DFT results

Formula  Symmetry  System  Theory  Remark  Result  measured
In₃Ga₃Sb₅As  No. 6  -  PET-MAD-S 1.6 (machine-learned potential)  without LO-TO splitting  highest-frequency Γ mode without LO–TO splitting 234 cm-1  -
MoRu4Cu  I422  on the lattice of MoCo4Cu  GGA-PBEsol  -  average DOS within approximately ±0.2 eV of the Fermi level 0.875 states/eV per atom  -
BaAl₂TiO₆  No. 155  -  MACE-MPA-0 (machine-learned potential)  -  mean atomic volume 11.2 Å³ per atom  -
Ta3WTi2C6  P-3m1  -  vdW-DF3-opt1  -  average DOS within approximately ±0.4 eV of the Fermi level 0.330 states/eV per atom  -
C₂₀H₁₀N₂  No. 2  -  r2SCAN+D4  -  mean atomic volume 9.9 Å³ per atom  volume = 10.24 Å³/atom (100 K, diffraction)
Sc₄C  No. 64  -  SevenNet-0 (machine-learned potential)  -  formation energy from the elements -0.38 eV/atom  -
PbZrO₃  No. 38  uniaxial strain ε = +0.75% along [001]  GGA-PBEsol  -  effective mass of electrons 0.35 m_0  -
Sn₃ZnS₄  No. 166  -  r²SCAN  -  formation energy from the elements -0.43 eV/atom  -
Ni₃Ag  No. 25  -  r²SCAN  -  mean atomic volume 12.3 Å³ per atom  -
Ni₃CuAl₃  No. 160  -  EAM (force field)  doubtful: it relaxed to a cell whose proportions differ from the given one's by over 8%  bulk modulus K 68 GPa  -
BaLaNiSbO₆  No. 8  P = 8 GPa  HSE  -  total magnetic moment per atom 0.20 μB per atom  -
Mn₄Ni₅  No. 139  -  r2SCAN+rVV10  not the ground state  mean atomic volume 12.0 Å³ per atom  -